Computed values

Crystal; Symmetry; Case; Method; Remark; Result; measured
beta-tin Si; I41/amd; -; DFT (PBEsol); without LO-TO splitting; highest phonon wavenumber at q = 0 (without LO–TO splitting) 328 cm⁻¹; Si (Fd-3m): highest zone-centre phonon 520.9 cm⁻¹ (Raman)
MoWC₂; P6̄m2, no. 187; -; DFT (PBE); -; DOS within ~0.2 eV of EF 0.168 states/eV per atom; -
fluorite-type barium fluoride; -; [001] axis strained uniaxially by -2.4%; DFT (PBEsol); without LO-TO splitting; highest phonon wavenumber at q = 0 (without LO–TO splitting) 257 cm⁻¹; unstrained BaF2 (fluorite, Fm-3m): highest zone-centre phonon 240.9 cm⁻¹ (single crystal, 300 K, Raman spectroscopy)
A-type lanthana; -; [0001] axis strained uniaxially by -2.4%; PBE0@PBE; -; calculated bandgap energy 6.34 eV; unstrained La2O3 (P-3m1): band gap 5.5 eV (optical edge)
VTaC2; P-6m2; -; r2SCAN meta-GGA; without LO-TO splitting; highest phonon wavenumber at q = 0 (without LO–TO splitting) 780 cm⁻¹; -
beta-sodium azide; -; biaxially strained by +0.8% in the (0001) plane; PET-OMAD-S (machine-learned potential); -; "strain energy per atom 0.209 meV/atom; mean biaxial stress (tension positive) 0.295 GPa"; -
InGaN₂; P3m1, no. 156; biaxially strained by -1% in the (0001) plane; DFT (PBEsol); -; bulk elastic modulus 164 GPa; -
BaMg₂Sb₂; P3̄m1, no. 164; under an applied pressure of 3 GPa; LAK; -; calculated bandgap energy 1.25 eV; -
AlB2-type titanium diboride; P6/mmm, no. 191; -; r2SCAN meta-GGA; -; volume per atom 8.5 Å³/atom; volume 8.55 Å³/atom (diffraction)
CdPbO₃; R3̄c, no. 167; -; MACE-MPA-0 (machine-learned potential); -; volume per atom 15.0 Å³/atom; -
BaAg₂As₂; I4/mmm, no. 139; -; DFT (PBE); -; DOS within ~0.2 eV of EF 0.387 states/eV per atom; -
fcc elemental silver; -; -; PBEsol+SOC; -; calculated bandgap energy 0.00 eV; band gap 0 eV (a metal, no gap)
wurtzite ZnS; P63mc; +2.4% uniaxial strain along [0001], other dimensions held; DFT (PBE); -; "strain energy per atom 4.653 meV/atom; stress along the uniaxial loading direction (positive for tension) 3.126 GPa"; -
Sr₂ZnN₂; I4/mmm, no. 139; -; vdW-DF-C09; -; volume per atom 18.4 Å³/atom; volume 19.24 Å³/atom (diffraction)
GeSiC2; R3m; -3.6% biaxial strain in the (11-20) plane; GFN1-xTB (tight binding); -; volume per atom 11.6 Å³/atom; -
SrGaGeH; P3m1; +2% biaxial strain in the (0001) plane; DFT (PBEsol); -; "GH 39.66 GPa; polycrystalline Young's modulus (Hill) 91.89 GPa; stiffness matrix element C11 122.0 GPa; stiffness matrix element C12 22.98 GPa; stiffness matrix element C13 19.16 GPa; stiffness matrix element C33 60.14 GPa"; -
Mg₂Ni₃B; R3̄m, no. 166; -; SevenNet-0 (machine-learned potential); -; E_f -0.26 eV per atom; -
rock-salt lead(II) telluride; -; biaxially strained by +0.5% in the (001) plane; DFT (PBEsol); -; lowest optical-branch frequency at the BZ center (negative for an imaginary mode) 38.26 cm⁻¹; -
L12 MgAg₃; -; -; DFT (PBEsol); -; "EPC constant λ 0.179; electronic mean free path ℓ at room temperature 29.22 nm"; -
WMoN; R3m; -; DFT-LDA; -; volume per atom 11.7 Å³/atom; -
delta-AuSn; P63/mmc; +1.6% biaxial strain in the (11-20) plane, other dimensions held; r2SCAN meta-GGA; -; "DOS within ~0.2 eV of EF 0.325 states/eV per atom; average electron speed at the Fermi level 11.86 10⁵ m/s; ħω_p (directional average) 7.340 eV; ρ × λ (directional average) 11.32 10⁻¹⁶ Ω m²; mean biaxial stress (tension positive) 2.762 GPa"; -
cuprite (copper(I) oxide); -; biaxially strained by +1.5% in the (001) plane; r2SCAN meta-GGA; -; calculated bandgap energy 0.75 eV; unstrained Cu2O (cubic, Pn-3m): band gap 2.17 eV (298 K)
FeSeS; P2/m, no. 10; 1:1 superlattice; DFT (PBE); -; CBM effective mass 1.96 mₑ; -
H₂CdO₂; P3̄m1, no. 164; biaxially strained by +2% in the (0001) plane; PBE+D3(BJ); -; volume per atom 10.2 Å³/atom; unstrained H2CdO2 (Cm): volume 9.85 Å³/atom (diffraction)